Formula; Symmetry; System; Theory; Remark; Atomic volume [Å³ per atom]; expt.
triclinic Cd2MgZn3Te6; P1; -; DFT-r2SCAN; -; 32; -
Ti4IrAg; P4/mmm; at 2 GPa; vdW-DF3-opt2; -; 16; -
Be2Zn3SSe4; R3m; -; DFT (LDA); -; 19; -
tetragonal CdCuTeF; P4/nmm; -; DFT-PBEsol; -; 18; -
cubic BaSrTi2O6; Fm-3m; -; rigid-ion Morse (force field); -; 12; -
orthorhombic CdY3N; Pmmm; -; DFT-r2SCAN; -; 23; -
orthorhombic CaAg2; Imma; -1.5% biaxial strain in the (010) plane; DFT (LDA); -; 21; unstrained CaAg2 (Imma): volume 23.05 Å³/atom (diffraction)
orthorhombic InAlAsBi; Pmmn; -; PET-OMAD-S (machine-learned potential); -; 24; -
rhombohedral C5P4; R3c; at 1.5 GPa; rVV10; -; 19; -
rhombohedral YAlO3; R-3c; -; DFT-PBEsol; -; 10; YAlO3 (P63/mmc): volume 12.34 Å³/atom (diffraction)
tetragonal Mg2YPd3; P4/mmm; -; HSE12s; -; 18; -
Pt2CoAl3; P4/mmm; -0.75% uniaxial strain along [110]; HISS; -; 13; -
hexagonal AgF; P6_3/mmc; -2.4% biaxial strain in the (0001) plane; DFT (LDA); doubtful: it relaxed to a cell whose proportions differ from the given one's by over 8%; 12; unstrained AgF (Fm-3m): volume 14.89 Å³/atom (diffraction)
tetragonal Zr2MoAg; P4/mmm; -; SevenNet-l3i5 (machine-learned potential); doubtful: it relaxed to a cell whose proportions differ from the given one's by over 8%; 20; -
hexagonal CsVI3; P6_3/mmc; -; DFT-PBEsol; not the ground state; 37; volume 38.72 Å³/atom (diffraction)
In3Se2S2; C2/m; -; DFT-r2SCAN; -; 24; -
InAl3N3As; P3m1; -; DFT-PBEsol; -; 14; -
PdPtAg2; F222; -; vdW-DF3-opt1; -; 16; -
rhombohedral NaYSeTe; R3m; -; MS2; -; 28; -
orthorhombic Sc2Se3; Immm; +0.5% uniaxial strain along [010]; DFT (LDA); -; 23; -
rhombohedral LuTiN2; R-3m; -; DFT-r2SCAN; -; 11; -
trigonal CdPbTeO6; P312; -; DFT-r2SCAN; -; 13; -
cubic TaFeIrZn; F-43m; -; MS-B86bl; -; 14; -
rhombohedral ScCuS2; R-3m; -; DFT-PBEsol; -; 21; ScCuS2 (P3m1): volume 18.40 Å³/atom (diffraction)